DFT results

Task: estimate the r2SCANh result for ordered Sr1.5Ca1.5As2Bi (space group P-62m, no. 189).
Answer: theoretical minimum direct energy gap 1.250 eV

Task: estimate the PBEsol+D3(BJ) result for a sheet of Sn2GeSe6.
Answer: theoretical minimum direct energy gap 0.306 eV

Task: estimate the rVV10 result for C5H6N2O4 (space group P-1, no. 2) ((010) in-plane biaxial strain of +3%, no out-of-plane cell relaxation).
Answer: theoretical minimum direct energy gap 3.123 eV

Task: estimate the GW (G0W0 from r2SCAN) result for ordered AlP0.25As0.25Sb0.5 (space group Cm, no. 8) (under uniaxial strain of +3% in the [001] direction).
Answer: theoretical minimum direct energy gap 1.737 eV

Task: estimate the HSE06 result for CsCN (space group Pmmn, no. 59).
Answer: theoretical minimum direct energy gap 6.800 eV

Q: What does HSE06+D3(BJ) give for C10H18Br2N4S2Sn (space group P-1) (+1.2% uniaxial strain along [010]) (remark: doubtful: the cells may differ in a second way, such as a distortion that only some of them made, so their differences needn't come from the stated change)?
A: The theoretical minimum direct energy gap is 4.625 eV.

Q: What does HSE06 give for ordered Sr0.5Ca0.5Y2O4 (space group Amm2, no. 38) ((001) in-plane biaxial strain of +2.4%, no out-of-plane cell relaxation)?
A: The theoretical minimum direct energy gap is 4.821 eV.

Task: estimate the HSE06+D3 result for Ga2TeSe (space group P-3m1) (at 4 GPa).
Answer: theoretical minimum direct energy gap 1.062 eV
In the lab, GaTe0.5Se0.5 (alloy, monoclinic, C2/m) shows a band gap of 1.8 eV (nanostructure, photoluminescence).

Q: What does HSE06 give for BaNb2O6 (space group Pmma, no. 51) ((010) biaxial strain, ε = -1.6%)?
A: The theoretical minimum direct energy gap is 3.828 eV.
In the lab, unstrained BaNb2O6 (C2221) shows a band gap of 3.77 eV (powder, diffuse reflectance).

Task: estimate the r2SCANh result for AgGaP2Se6 (space group P-31c, no. 163) ((0001) biaxial strain, ε = -1%).
Answer: theoretical minimum direct energy gap 1.611 eV
Experimentally, unstrained AgGaP2Se6 (α, orthorhombic, Pbca) has a band gap of 2.6 eV.

Q: What does MGGAC give for TiSnPtTe6 (space group Cm, no. 8) ((010) biaxial strain, ε = -1.2%)?
A: The theoretical minimum direct energy gap is 0.458 eV.

Task: estimate the PBEsol result for SrAsH (space group R3m, no. 160) ((0001) biaxial strain, ε = -1.5%).
Answer: theoretical minimum direct energy gap 1.378 eV

Q: What does B3LYP give for LuScO3 (space group R3m, no. 160) (with the lattice vectors of GaScO3)?
A: The theoretical minimum direct energy gap is 5.538 eV.

Task: estimate the r2SCAN result for InGaPSb (space group P3m1).
Answer: theoretical minimum direct energy gap 0.284 eV

Q: What does HSE06 give for ordered Zn0.2Hg0.8S0.8Se0.2 (space group P1, no. 1) (with the lattice vectors of ZnCd4S4Se)?
A: The theoretical minimum direct energy gap is 0.757 eV.

Q: What does PBEsol give for Mg2SbN3 (space group C2/c, no. 15)?
A: The theoretical minimum direct energy gap is 1.329 eV.